{"formula": "Ti4ZnC2S", "sg": "P-6m2", "xc": "DFT-PBEsol", "phonon-limited resistivity at 300 K [μΩ cm]": 34.9}
{"formula": "MoAu", "sg": "Cmme, orthorhombic", "xc": "PET-OMAD-S (machine-learned potential)", "volume [Å³/atom]": 16.1}
{"formula": "LiYSTe", "sg": "P3m1", "xc": "hybrid DFT (HSE06)", "volume [Å³/atom]": 26.5}
{"formula": "PdNi2Ga", "sg": "P4/mmm, tetragonal", "case": "with the lattice vectors of PdNi2Al", "xc": "PBEsol+DMFT", "largest lasting moment of a d shell in the paramagnet [μB]": 0.258, "largest instantaneous moment of a d shell [μB]": 1.018, "mass enhancement of the quasiparticles": 1.949}
{"formula": "Ti3VCN3", "sg": "R3m, rhombohedral", "xc": "DFT (LDA)", "density of states within about 0.2 eV of the Fermi level [states/eV per atom]": 0.419}
{"formula": "AlCuN", "sg": "P4/nmm, tetragonal", "case": "at p = 12 GPa", "xc": "r2SCAN-L", "calculated band gap [eV]": 0.00}
{"formula": "BaSrC2O6", "sg": "P21/m", "xc": "DFT (r2SCAN)", "volume [Å³/atom]": 14.6}
{"formula": "Ta3NbN2", "sg": "P3m1", "xc": "hybrid DFT (HSE06)", "density of states within about 0.2 eV of the Fermi level [states/eV per atom]": 0.338}
{"formula": "ordered Mg0.25Cd0.75Te", "sg": "Amm2, orthorhombic", "xc": "DFT (r2SCAN)", "static permittivity": 9.7}
{"formula": "LiNbOsPb", "sg": "F-43m", "xc": "DFT (LDA)", "lowest optical phonon at the zone centre (negative if imaginary) [cm⁻¹]": 151.4, "birefringence (extraordinary less ordinary index)": 0.000}
{"formula": "Sr2Cu2CdO2S2", "sg": "I4/mmm, tetragonal", "xc": "MACE-MPA-0 (machine-learned potential)", "remark": "without LO-TO splitting", "top optical phonon [cm-1]": 618}
{"formula": "Na2CdSnBr6", "sg": "R3, rhombohedral", "xc": "PET-MAD-S 1.6 (machine-learned potential)", "remark": "without LO-TO splitting", "top optical phonon [cm-1]": 159}
{"formula": "L12 TaRh3", "sg": "Pm-3m, cubic", "case": "uniaxial [001] strain of -2.4%", "xc": "DFT-PBEsol", "density of states within about 0.2 eV of the Fermi level [states/eV per atom]": 0.521, "mean Fermi velocity [10⁵ m/s]": 5.369, "energy relative to the unstrained cell [meV/atom]": 9.031, "uniaxial stress, positive in tension [GPa]": -8.316}
{"formula": "ordered HgS0.75Se0.25", "sg": "Cm, monoclinic", "xc": "hybrid DFT (HSE06)", "volume [Å³/atom]": 26.8}
{"formula": "Y5Pb2O12", "sg": "C2/m", "xc": "hybrid DFT (HSE06)", "volume [Å³/atom]": 14.1}
{"formula": "PbV2O6", "sg": "C222", "xc": "hybrid DFT (HSE06)", "energy of formation [eV/atom]": -2.18, "expt.": "PbV2O6 (Pnma): formation enthalpy -1842 kJ/mol (room-temperature solution calorimetry)"}